With evGW0@PBEsol, we obtain for BeO (P6_3/m, hexagonal) a computed minimum direct band gap of 9.308 eV. In experiments on BeO (wurtzite, P63mc), the band gap is 10.6 eV.

Calculations on ScZr2Al6 (P6/mmm) with DFT-r2SCAN yield a volume of 18.0 A^3/atom.

With MS1, we obtain for LaAuIn2Si (Imm2, orthorhombic) an electronic DOS in a window of about ±0.2 eV centered on the Fermi energy of 0.273 states/eV per atom.

Calculations on MgHg4STe4 (Imm2, orthorhombic) (-2% [001] uniaxial strain) with DFT-HSE06 yield a computed energy band gap of 0.35 eV.

Calculations on Y4P3Sb (Cmmm, orthorhombic) with OFR2 yield a computed energy band gap of 0.00 eV.

With PET-OMat-S (machine-learned potential), we obtain for Sc5FeSe6 (P-31m, trigonal) (remark: not the ground state) a lowest zone-center optical phonon frequency (negative if imaginary) of -29.71 1/cm.

With PBEsol+SOC, we obtain for NiAg2Sn2 (P-6m2, hexagonal) an electronic DOS in a window of about ±0.2 eV centered on the Fermi energy of 0.389 states/eV per atom.

With DFT-r2SCAN, we obtain for ε-FeSi (biaxial ε∥ = +3%, (001) plane) a lowest zone-center optical phonon frequency (negative if imaginary) of 211.7 1/cm.